DFT results

compound	space group	system	theory	remark	result	observed
Ca2Ir3ZnGa4	P-4m2, no. 115	cadmium atom occupying a gallium lattice site (Cd_Ga) (site 2 of 3), 1 in 16	PET-MAD-S 1.6 (machine-learned potential)	-	substitution energy 1.45 eV	-
TiO2-II	Pbcn, no. 60	iridium atom occupying a titanium lattice site (Ir_Ti), 1 in 8	DFT-r2SCAN	doubtful: it includes the strain energy of another functional's geometry	substitution energy 8.14 eV	-
MgZnO2	Pmma	(100) surface, 6.4 Å film	DFT-HSE06	-	mean nearest-neighbor separation 2.096 Å; slab thickness d between the centres of the outermost atoms 4.299 Å; closest atom–atom distance 2.058 Å	-
Cs2ScCl5	P4/mmm	Se substituting for Cl (6-fold site), 1 in 20	DFT-PBEsol	-	substitution energy 3.15 eV	-
W3MoGe4Si4	P4mm, no. 99	neutral germanium vacancy (V_Ge) (next to 1 Ge, 4 Si and 5 W), 48-atom cell, from the pure elements	DFT-r2SCAN	-	energy of formation 1.72 eV	-
La2Ag3CuAl4	P-4m2, no. 115	-	DFT-r2SCAN	-	DOS near E_F (about ±0.4 eV) 0.578 states/eV per atom	-
In3NP2	Imm2	Se substituting for P, 1 in 10	DFT-PBEsol	-	calculated electronic gap between occupied and empty levels 0.000 eV	-
PtNi2Ge4	R-3m, no. 166	-	DFT-PBEsol	-	calculated energy band gap 0.00 eV	-
WZ InP	-	-	DFT-HSE06	-	calculated max. energy gap near E_F 1.421 eV; calculated electronic gap between occupied and empty levels 1.421 eV	InP (P63mc): band gap 1.42 eV (nanostructure, 300 K, photoluminescence)
BaPdSnSi2	I4mm, no. 107	neutral silicon on the tin site (Si_Sn), 25-atom cell, from the pure elements	SCAN	doubtful: it includes the strain energy of another functional's geometry	energy of formation 0.19 eV	-
L12 Pt3In	Pm-3m	-	DFT-r2SCAN	-	DOS near E_F (about ±0.4 eV) 0.677 states/eV per atom	-
W2RuCuAl4	Pmm2, no. 25	neutral copper vacancy (V_Cu), 32-atom cell, from the pure elements	DFT-r2SCAN	-	energy of formation 1.25 eV	-
Fe3Co6Ni4Pd2	Cm, no. 8	-	DFT-PBEsol	-	theoretical density 9.571 g/cc; mean nearest-neighbor separation 2.473 Å; lattice constant a 4.337 Å; cell parameter along the b axis 7.518 Å; lattice parameter c 10.41 Å; angle between the a and c axes of the conventional cell 97.91 °	-
YTaN2	P63/mmc, no. 194	-	PET-MAD-S 1.6 (machine-learned potential)	without LO-TO splitting	highest optical phonon frequency at Γ 650 cm-1	-
Sn2Ge2STe3	Pm	neutral Sn vacancy (2-fold site), 32-atom cell, from the pure elements	r2SCAN+rVV10	-	energy of formation 1.73 eV	-
Zr3SSe4Te	P3m1, no. 156	arsenic atom occupying a sulfur lattice site (As_S), 1 in 4	r2SCAN+rVV10	-	substitution energy 2.22 eV	-
Sr2CaI6	-	tellurium atom occupying an iodine lattice site (Te_I) (next to 2 Ca and 1 Sr) in a sheet, 1 in 18	HSEsol	-	E_vac − E_VBM 6.63 eV	-
Y3AsS2 (11-20) surface	P-3m1, no. 164	7.9 Å film	DFT-r2SCAN	-	surface formation energy 1.25 J/m²	-
Ruddlesden-Popper Sr2TiO4	I4/mmm	Cu substituting for Ti, 1 in 5	DFT-r2SCAN	-	lattice constant a 3.861 Å; lattice parameter c 12.71 Å; average bond length at the dopant site (6 nearest neighbors) 1.963 Å; relative variation of the volume per atom -0.919 %	-
L12 Au3Cu	-	lead atom occupying a gold lattice site (Pb_Au), 1 in 24	r2SCAN+SOC	-	DOS near E_F (about ±0.4 eV) 0.307 states/eV per atom	-
ferroelectric LiNbO3	-	copper atom occupying a lithium lattice site (Cu_Li), 12.5% Cu	DFT-HSE06	-	lattice constant a 5.150 Å; lattice parameter c 13.88 Å; average bond length at the dopant site (6 nearest neighbors) 2.393 Å; relative variation of the volume per atom 0.952 %	-
KIrS2	-	(11-20)-cut slab, about 11 Å thick (on the ordered crystal's own axes)	sX-LDA	-	calculated energy band gap 1.16 eV	-
YAgS2 (11-20) surface	P3m1, no. 156	6.0 Å film	DFT-HSE06	-	calculated E_g (direct) 3.153 eV	-
Hf5MoCu2	Fmmm, no. 69	-	DFT-PBEsol	doubtful: the cells may differ in a second way, such as a distortion that only some of them made, so their differences needn't come from the stated change	volume 17.9 Å³ per atom	-